DFT results

| Crystal | Space group | Case | experimental value | Theory | Computed Eg [eV] |
|---|---|---|---|---|---|
| Pb3SnIn4 | C222 | - | - | HISS | 0.00 |
| Al4SiGe3P4 | Cm | +2% biaxial strain in the (001) plane, other dimensions held | - | DD-r2SCANH | 1.21 |
| Ag2Y2Se3S | Cm | at 8 GPa | - | optB88-vdW | 1.46 |
| thallium fluoride | P4/nmm | at 1 GPa | - | DD-PBE0+SOC | 3.77 |
| Hg3BeS2Se2 | Fmm2 | - | - | r²SCAN | 0.53 |
| VNbCa3O8 | Cm | - | - | r2SCAN+D3(BJ) | 3.97 |
| CaSiO2S | P4mm | - | - | HSE06 | 2.45 |
| BiFeLa3 | R3m | +2% biaxial strain in the (0001) plane | - | HSE12s+SOC | 0.00 |
| ZnSi | R-3m | on the lattice of ZnAl | - | BEEF-vdW | 0.00 |
| Au3K2CsBr6 | C2/m | - | - | B1WC | 4.47 |
| AlGaB2Sb4 | Pmm2 | +3% biaxial strain in the (001) plane, other dimensions held | - | PBE0+SOC | 0.91 |
| La3CuSnSe7 | P63 | -2.4% biaxial strain in the (0001) plane | - | HSE06 | 2.04 |
| Nb2SeS | Pmm2 | - | - | WC | 0.00 |
| Sc3Sb2Se | Immm | -3.6% uniaxial strain along [100] | - | HSE06 | 0.00 |
| Cd4BeSe3Te2 | Imm2 | at 2 GPa | - | LAK | 1.33 |
| PtSnTi2Se8 | P2/m | - | - | HSE06+D3(BJ) | 0.00 |
| AuHf5 | Cmmm | - | - | HSE06 | 0.00 |
| InCsBr2 | R-3m | - | - | PBEsol | 2.35 |
| NiPSe | P3m1 | on the lattice of NiPTe | - | LDA | 0.00 |
| Ge4S3Se | I4/mmm | - | - | WC | 0.00 |
| Zn3Cd3Se2Te4 | Cm | - | - | r²SCAN | 0.79 |
| Al3NPAs | P3m1 | - | - | HSE06 | 0.19 |
| RuWCN | I41md | on the lattice of TiWCN | - | r²SCAN | 0.00 |
| AgYMg2 | F-43m | - | - | HSEsol | 0.00 |
| Ta4CN3 | Pm | - | - | LDA | 0.00 |
| Sc2AsSe | R-3m | - | - | PBEsol | 0.00 |
| IrCr | Pmma | - | - | LDA | 0.00 |
| Li2CsP | Pmmn | - | - | HSE06 | 1.76 |
| CrGe | P213 | +1.5% biaxial strain in the (001) plane | - | HISS | 0.00 |
| Cu2ThK2S4 | C2/m | at 6 GPa | Cu2ThK2S4 (C2/m) at ambient pressure: optical gap = 2.17 eV (at an unstated temperature, by optical spectroscopy) | N12 | 1.13 |
| Sn4Ir4CuZn | C2/m | - | - | PBEsol | 0.00 |
| AuPbSnI7 | P1 | - | - | vdW-DF-cx | 0.90 |